First-principles data

| Compound | Symmetry | System | measured | Theory | Remark | Result |
|---|---|---|---|---|---|---|
| TaWS<sub>3</sub>Te | P3m1, trigonal | - | - | DFT (LDA) | - | density of states N(E) averaged over approximately E<sub>F</sub> ± 0.2 eV 0.433 states/eV per atom |
| In5N2P3 | Cm | -1% biaxial strain in the (11-20) plane | - | PET-OMat-S (machine-learned potential) | - | cell volume per atom 21.8 Å³/atom |
| CdZn<sub>3</sub>STe<sub>3</sub> | Pm, monoclinic | under biaxial strain of +2% in the (001) plane | - | DFT-PBE | - | a-axis lattice constant 10.49 Å; b 4.402 Å; c-axis lattice parameter 10.12 Å; calculated density 5.149 g/cc; nearest-neighbor distance averaged over all atoms 2.577 Å; shortest Te–neighbor distance in the first coordination shell 2.665 Å |
| GeSi<sub>7</sub> | Cmm2, orthorhombic | pressurized to 3 GPa | - | Tersoff (force field) | - | lowest ω<sub>opt</sub>(Γ) (< 0 if imaginary) 127.7 cm-1 |
| Ge<sub>6</sub>O | P-31m, trigonal | pressurized to 5 GPa | - | DFT-PBEsol | - | a-axis lattice constant 5.264 Å; calculated density 6.677 g/cc; nearest-neighbor distance averaged over all atoms 2.274 Å; shortest Ge–neighbor distance in the first coordination shell 2.274 Å; longest Ge–X distance (X = first-shell neighbor) 2.274 Å; ΔV/V -5.533 % |
| YF<sub>3</sub> | Pm-3m, cubic | - | YF3 (Pnma): highest zone-centre phonon 514 cm⁻¹ (295 K, polarized Raman) | vdW-DF2 | without LO-TO splitting | highest optical phonon frequency at Γ 430 cm-1 |
| half-Heusler VRuSb | - | - | - | r2SCAN+SOC | - | Hill shear modulus 53.77 GPa; Hill Young's modulus E<sub>H</sub> 146.4 GPa; C11 255.4 GPa; C12 135.8 GPa; C44 50.09 GPa; Poisson's ratio (Hill) 0.361 |
| Mn<sub>2</sub>Ta<sub>2</sub>O<sub>7</sub> | Fd-3m, cubic | under biaxial strain of +0.8% in the (001) plane | - | DFT-PBE | not the ground state | net spin moment 0.91 μ_B/atom |
| TiMoCo4 | F-43m | - | - | DFT-PBE | doubtful: it includes the strain energy of another functional's geometry | formation energy per atom -0.06 eV atom⁻¹ |
| 1T-HfSe2 | P-3m1 | - | - | r2SCAN+rVV10 | - | orientationally averaged effective hole mass (harmonic average) 0.396 m_0 |
| VNbO<sub>4</sub> | Cmmm, orthorhombic | under biaxial strain of +1% in the (001) plane | - | DFT-r2SCAN | - | a-axis lattice constant 6.635 Å; b 6.744 Å; c-axis lattice parameter 3.000 Å; calculated density 5.142 g/cc; nearest-neighbor distance averaged over all atoms 1.996 Å; shortest V–neighbor distance in the first coordination shell 2.000 Å |
| BaMg2Pb2 | P4/nmm | -0.75% biaxial strain in the (001) plane | - | TPSS | - | calculated E<sub>g</sub> 0.00 eV |
| Sr3HfTi2O9 | P-3m1 | - | - | DFT-r2SCAN | - | calculated E<sub>g</sub> 2.79 eV |
| RuCo<sub>5</sub> | Amm2, orthorhombic | under biaxial strain of -1.5% in the (100) plane | - | DFT-PBE | - | net spin moment 1.14 μ_B/atom |
| ZrGeO<sub>4</sub> | P-4m2, tetragonal | - | - | DFT-PBE | - | electron effective mass m* 0.26 m_0 |
| Pb2BiTaO6 | Amm2 | +1% biaxial strain in the (001) plane, other dimensions held | - | DFT-PBEsol | - | calculated E<sub>g</sub> 1.59 eV |